Computed values

| Crystal | Symmetry | experiment | Method | E_f [eV atom⁻¹] |
|---|---|---|---|---|
| Sc₅HfN₅ | C2/m | - | r2SCAN | -1.97 |
| Zr₄MoZn₃ | Im3̄m | - | r2SCAN | -0.23 |
| Ti₃Al | P6₃/mmc | formation enthalpy = -96 kJ/mol | r2SCAN | -0.30 |
| brannerite CdV₂O₆ | - | - | r2SCAN | -2.30 |
| LaMg₆Ge₂ | P4/mmm | - | r2SCAN | -0.34 |
| tsumoite (BiTe) | - | formation enthalpy = -34 kJ/mol (298 K, EMF of concentration cells) | r²SCAN+rVV10 | -0.23 |
| MgMn2O4 | I41/amd | - | revTPSS | -2.02 |
| cubic perovskite BaNbO₃ | - | - | r2SCAN | -3.12 |
| half-Heusler ScPtSb | - | - | r2SCAN | -1.31 |
| FeNi4Zn3 | P4/mmm | - | r2SCAN | -0.20 |
| Zr3GeN | Cmcm | - | r2SCAN | -1.30 |
| η-Hf₃N₂ | R3̄m | - | r2SCAN | -1.61 |
| ZnAlAsSe | R3m | - | r2SCAN | -0.74 |
| Ni₃FeSe₄ | P4̄3m | - | r2SCAN | -0.33 |
| double perovskite Ba₂YSbO₆ | - | - | r2SCAN | -2.95 |
| B2 RhGa | Pm-3m | formation enthalpy = -146 kJ/mol (give or take 0.024, by direct synthesis calorimetry) | r2SCAN | -0.73 |